Computed values

Crystal; Symmetry; System; experiment; Functional; Remark; Result
ordered MoTe0.75S1.25; No. 8; -1% biaxial strain in the (100) plane; -; PET-OMat-S+D3(BJ) (machine-learned potential); -; cell volume per atom 19.6 Å3/atom
Ti3YN4; No. 221; -; -; PET-OMat-S (machine-learned potential); -; cell volume per atom 10.9 Å3/atom
1T-vanadium(IV) sulfide; No. 164; on the lattice of TaS2; -; LDA+SOC; doubtful; N(E) within ~0.2 eV of EF 0.893 states/eV per atom
CrNiAs; P-62m; -; -; LAK; -; computed band gap 0.00 eV
Nb3Ta3Al2; Pmm2; -; -; PET-MAD-S 1.6 (machine-learned potential); -; formation energy from the elements -0.21 eV/atom
wurtzite aluminium antimonide; No. 186; -; AlSb (F-43m): shear modulus = 32.5 GPa (isotropic average), Young's modulus = 83 GPa (polycrystal, 298 K); revPBE; -; "shear modulus (VRH average) 29.31 GPa; Young's modulus (Voigt–Reuss–Hill average) 72.99 GPa; c11 90.33 GPa; c12 30.47 GPa; c13 21.30 GPa"
SbNbC2; -; sheet, +2.4% uniaxial strain in its plane, at right angles to a shortest lattice vector, other dimensions held; -; DFT-PBEsol; -; computed band gap 0.75 eV
HfSiO4; Cmmm; -; HfSiO4 (I41/amd): formation enthalpy = -2050 kJ/mol (powder, 298 K, drop solution calorimetry); DFT-PBEsol; doubtful: it includes the strain energy of another functional's geometry; formation energy from the elements -3.02 eV/atom
InGaAl2O6; R3; -2.4% biaxial strain in the (10-10) plane; -; DFT-PBEsol; -; cell volume per atom 9.5 Å3/atom
GeBiSbTe4; -; 2D slab, +1% uniaxial strain in its plane, at right angles to a shortest lattice vector; -; PET-OMat-S (machine-learned potential); -; "total energy per atom referenced to zero strain 0.421 meV atom⁻¹; uniaxial stress (tension positive) 0.555 N/m"
tetragonal spinel lithium zinc niobate; -; -1% biaxial strain in the (100) plane; -; DFT-PBEsol; -; computed direct band gap 3.034 eV
BN (boron nitride); No. 187; -1% uniaxial strain along [11-20]; unstrained BN (F-43m): volume = 5.91 Å³/atom (diffraction); DFT (LDA); -; cell volume per atom 8.3 Å3/atom
ordered PdTe0.5Se0.5S; No. 7; +2.4% uniaxial strain along [001]; -; DFT-r2SCAN; -; cell volume per atom 23.6 Å3/atom
ordered Hg0.5Zn0.5Se0.5Te0.5; No. 160; -3% uniaxial strain along [0001]; -; Stillinger-Weber (force field); -; cell volume per atom 27.9 Å3/atom
MoTiN2; No. 164; -; -; DFT (LDA); -; formation energy from the elements -1.65 eV/atom
CuIn2; No. 139; -; -; PBE+D3(BJ); -; cell volume per atom 20.1 Å3/atom
Ti3GeO8; No. 156; -; -; optB88-vdW; -; cell volume per atom 23.9 Å3/atom
Ga14Fe7Zr9; No. 225; -; -; DFT-PBE; -; formation energy from the elements -0.41 eV/atom
rock-salt AlAs; Fm-3m; -; -; DFT-PBEsol; -; "N(E) within ~0.2 eV of EF 0.399 states/eV per atom; ⟨vF⟩ 7.575 10⁵ m/s"
ordered Ba0.5Sr0.5WO4; No. 82; +2.25% biaxial strain in the (001) plane; -; LAK; -; cell volume per atom 16.5 Å3/atom
Pb3NiP4; No. 121; at 4 GPa; -; DFT-PBE; -; "unit-cell edge length a 5.794 Å; unit-cell parameter c 11.66 Å; crystal density 6.824 g cm⁻³; mean nearest-neighbour distance 2.341 Å; mean distance between the lead site and the 4 closest atoms 2.657 Å"
Sn6Co7Lu4; No. 229; -; -; DFT-PBE; -; formation energy from the elements -0.33 eV/atom
Eu3Pd4Ge4; I-43m; -; -; PBE+U; -; unit-cell edge length a 7.871 Å
PbGa2CdO6; No. 164; -; -; PBE+D3(BJ); -; N(E) within ~0.2 eV of EF 0.313 states/eV per atom